Simulation summary

When unstrained ZnO (P63mc) is measured, the bulk modulus is 144.7 GPa (optical interferometry). We ran PBEsol on wurtzite ZnO (P6<sub>3</sub>mc, No. 186) (+3.6% biaxial strain parallel to (0001)) and found that its bulk modulus is 123 GPa. In experiments on SiC (F-43m), the bulk modulus is 220 GPa (β). When 3C-SiC (F-43m, No. 216) is calculated with PBEsol, the bulk modulus is 221 GPa. When ordered AlP<sub>0.75</sub>As<sub>0.25</sub> (R3m, No. 160) is calculated with PBE, the bulk modulus is 78 GPa. Experiment gives CuY (Pm-3m) a bulk modulus of 70.1 GPa (single crystal, from measured single-crystal elastic constants). When B2 CuY is calculated with PBE, the bulk modulus is 70 GPa. We ran PBEsol on L12 NbRh<sub>3</sub> and found that its bulk modulus is 284 GPa. When B4PN3 (Cm) is calculated with GFN1-xTB (tight binding), the bulk modulus is 287 GPa. We ran PET-MAD-S 1.6 (machine-learned potential) on Cu<sub>3</sub>Ir (Pm-3m, No. 221) and found that its bulk modulus is 191 GPa. In the lab, LaAgSb2 (P4/nmm) at ambient pressure shows a bulk modulus of 74 GPa (powder, synchrotron XRD in a diamond anvil cell). We ran PBEsol on LaAgSb<sub>2</sub> (P4/nmm, No. 129) (P = 8 GPa) and found that its bulk modulus is 104 GPa. We ran GFN1-xTB (tight binding) on ordered Sn<sub>0.375</sub>Si<sub>0.625</sub> (P-43m, No. 215) and found that its bulk modulus is 73 GPa. When RuCu2Al (F-43m) is calculated with MACE-MPA-0 (machine-learned potential), the bulk modulus is 180 GPa. We ran PBEsol on LiScS<sub>2</sub> (R-3m, No. 166) and found that its bulk modulus is 60 GPa. We ran PBEsol on AlWC<sub>2</sub> (P-6m2, No. 187) and found that its bulk modulus is 248 GPa.